compound & space group & system & functional & remark & result & experiment \\
\hline
orthorhombic ordered Ge0.5Si0.5O2 & Cmmm & - & PBE & - & longest Si bond length in the first coordination shell 1.820 Å & - \\
trigonal In2BiYO6 & P-3m1 & under biaxial strain of +4.5% in the (0001) plane & PBEsol & - & strain along the (0001) plane normal -5.429 % & - \\
monoclinic CoRu & Pm & - & PBEsol & - & minimum nearest-neighbour distance for Ru 2.512 Å & - \\
tetragonal ordered Cs0.6K0.4Cl & P4/mmm & - & PET-MAD-S 1.6 (machine-learned potential) & - & ΔEf -2.2 eV/atom & - \\
Ge6SeTe5 & Cm & +2% biaxial strain in the (001) plane & PBEsol & - & average volume per atom 26 Å3/atom & - \\
trigonal AlGa2As2Sb & P3m1 & uniaxially strained by +1.5% along [11-20] & WC & doubtful: the gap is so narrow that the bands may be crossed or inverted & calculated bandgap 0.1 eV & - \\
tetragonal SnZrSe4 & I-4 & under biaxial strain of +3% in the (110) plane & HSE06@PBE & - & calculated bandgap 1.6 eV & - \\
trigonal ordered Ge0.25Si0.75C & P3m1 & under biaxial strain of -1.5% in the (0001) plane & GFN1-xTB (tight binding) & - & calculated direct gap Eg,dir 3.401 eV & - \\
w-BN & P63mc & -1% uniaxial strain along [1-100] & LDA & without LO-TO splitting & highest optical phonon frequency at Γ 1139 cm^-1 & unstrained BN (hexagonal, AA' stacking, P63/mmc): highest zone-centre phonon 1366 cm⁻¹ (Raman spectroscopy) \\
Bi8Se9 & R-3m & - & GFN1-xTB (tight binding) & without LO-TO splitting & highest optical phonon frequency at Γ 228 cm^-1 & - \\
trigonal ZrCo2Si6 & P-3m1 & under biaxial strain of -1% in the (11-20) plane & TPSS & - & density of states within about 0.2 eV of the Fermi energy 0.309 states/eV per atom & - \\
Ni3Sb2PCl & C2 & -2% uniaxial strain along [001] & PBEsol & - & longest Ni bond length in the first coordination shell 2.309 Å; average Poisson strain 0.727 % & - \\